First-principles data

titanite-type CaGe2O5 (C2/c)
functional: SOGGA11-X
calculated band gap: 6.81 eV

barium bromoiodide (F-43m)
functional: PBEsol+D3
calculated band gap: 3.99 eV
measured: BaIBr (Pnma): optical gap = 5.35 eV (exciton peak in VUV luminescence excitation spectrum)

HZO (P21/m), constrained to the HfTiO4 lattice
functional: sX-LDA
calculated band gap: 5.94 eV

CuGaMg4 (I422), (100) in-plane biaxial strain of +3%
functional: r²SCAN+SOC
calculated band gap: 0.00 eV

Ga4SeTe5 (R-3m)
functional: HISS
calculated band gap: 0.00 eV

In2Sb (P63/mmc), constrained to the In2Bi lattice
functional: TM
calculated band gap: 0.00 eV

Ga3Al5As8 (R3m)
functional: r²SCAN
calculated band gap: 1.48 eV

O3PtSr (P6322)
functional: HSE
calculated band gap: 3.72 eV

BaHgSn (P-6m2)
functional: OFR2
calculated band gap: 0.00 eV

Ti4CO (P2/m), on the lattice of Zr4CO
functional: PBEsol+DMFT
calculated band gap: 0.00 eV

AgCo2Si2 (P4/mbm)
functional: HSE
calculated band gap: 0.00 eV

CuH3Sr (Cmc21), under 2.5 GPa pressure
functional: HSE
calculated band gap: 2.11 eV

BaPt2 (Fd-3m)
functional: r²SCAN
calculated band gap: 0.00 eV

monoclinic indium tantalate
functional: evGW0@r²SCAN
calculated band gap: 5.70 eV

Ba2TlTaO6 (Fm-3m), +1.6% uniaxial strain along [001], other dimensions held
functional: r²SCANh
calculated band gap: 3.63 eV

Heusler MnNi2Sb
functional: OFR2
calculated band gap: 0.00 eV

C2NbTaW2 (P3m1)
functional: TPSS
calculated band gap: 0.00 eV

Se3Te3TiZr2 (P3m1)
functional: GGA-PBEsol
calculated band gap: 0.00 eV

HfZr2O6 (Cm)
functional: TPSSh
calculated band gap: 5.04 eV

As2La3N (Immm)
functional: r²SCAN
calculated band gap: 0.00 eV

HfLaNbO6 (P-31c), (0001) in-plane biaxial strain of +1%
functional: HSE12+SOC
calculated band gap: 5.80 eV

CdSSe5Zn5 (Cm)
functional: rev-vdW-DF2
calculated band gap: 0.93 eV

Mg2STe (R-3m)
functional: LC-ωPBE
calculated band gap: 5.68 eV

SnTe (R-3m)
functional: LDA (VWN)
calculated band gap: 0.00 eV
measured: SnTe (NaCl type, Fm-3m): band gap = 0.18 eV (300 K)